Computed values

- V6C3N in R3: MACE-MPA-0 (machine-learned potential) (remark: without LO-TO splitting) top zone-centre optical mode 645 1/cm
- GaHfPdRu in I4̄m2, No. 119: PBEsol (remark: without LO-TO splitting) top zone-centre optical mode 195 1/cm
- CHf₃N₃Ru in Pm3̄m, No. 221, on the lattice of Hf3ZrCN3: r2SCAN (remark: without LO-TO splitting) top zone-centre optical mode 580 1/cm
- C₃Si₅ in R3m, No. 160, -2% uniaxial strain along [0001]: PBEsol (remark: without LO-TO splitting) top zone-centre optical mode 858 1/cm
- AuGeP in R3m: PET-OMat-S (machine-learned potential) (remark: without LO-TO splitting) top zone-centre optical mode 232 1/cm
- Cd₅S₃SeTe in R3m, No. 160: r2SCAN (remark: without LO-TO splitting) top zone-centre optical mode 288 1/cm
- Tl2BiOF5 in I4mm: PBE0 (remark: without LO-TO splitting) top zone-centre optical mode 688 1/cm
- defect chalcopyrite zinc gallium telluride in I4̄, No. 82: r2SCAN (remark: without LO-TO splitting) top zone-centre optical mode 213 1/cm
- OZr₃ in R3̄c, No. 167: r2SCAN (remark: without LO-TO splitting) top zone-centre optical mode 438 1/cm
- C2H2O4 in P21/c, at 2 GPa: HSE06+D3(BJ) (remark: without LO-TO splitting) top zone-centre optical mode 2960 1/cm
- Br₂CoF₂K₂ in C2/m, No. 12: r2SCAN (remark: without LO-TO splitting) top zone-centre optical mode 476 1/cm
- Cd₂HgSeTe₂ in Cm, No. 8, +3.38% shear strain between [001] and [010]: PBEsol (remark: without LO-TO splitting) top zone-centre optical mode 175 1/cm
- AuCsF₄Rb₂ in Imm2, No. 44: r2SCAN (remark: without LO-TO splitting) top zone-centre optical mode 330 1/cm
- Au10InSn in C2/m: PET-OMat-S (machine-learned potential) (remark: without LO-TO splitting) top zone-centre optical mode 133 1/cm
- FeNbTi in Imma, No. 74: r2SCAN (remark: doubtful; without LO-TO splitting) top zone-centre optical mode 390 1/cm
- germanium dioxide in C2/m, No. 12: r2SCAN (remark: without LO-TO splitting) top zone-centre optical mode 850 1/cm [expt.: GeO2 (rutile-type, P42/mnm): highest zone-centre phonon 873 cm⁻¹ (300 K, micro-Raman spectroscopy)]
- BeHg₃S₂Se₂ in Fmm2, No. 42, +2% biaxial strain in the (001) plane, other dimensions held: PBEsol (remark: without LO-TO splitting) top zone-centre optical mode 493 1/cm
- NY₃Zn in Pmmm, No. 47, on the lattice of MgY3N: PBEsol (remark: without LO-TO splitting) top zone-centre optical mode 387 1/cm
- As₂SSc₃ in Immm, No. 71: HSE06 (remark: without LO-TO splitting) top zone-centre optical mode 281 1/cm
- beta-mercury sulfide in F4̄3m, No. 216, -0.5% uniaxial strain along [001]: r2SCAN (remark: without LO-TO splitting) top zone-centre optical mode 159 1/cm [expt.: HgS (F-43m): highest zone-centre phonon 177 cm⁻¹ (film, optical spectra)]
- AgCuIn₂Se₄ in I4̄, No. 82, +4.5% shear strain between [001] and [100]: PET-OMAD-S (machine-learned potential) (remark: without LO-TO splitting) top zone-centre optical mode 207 1/cm
- AsBi₂Y₃ in P3̄m1, No. 164, on the lattice of Y3PBi2: MACE-MPA-0 (machine-learned potential) (remark: without LO-TO splitting) top zone-centre optical mode 175 1/cm
- AsClS in P6₃mc, No. 186: r²SCAN+D3(BJ) (remark: without LO-TO splitting) top zone-centre optical mode 358 1/cm
- MgHgCdS3 in Imm2: PET-OMAD-S (machine-learned potential) (remark: without LO-TO splitting) top zone-centre optical mode 344 1/cm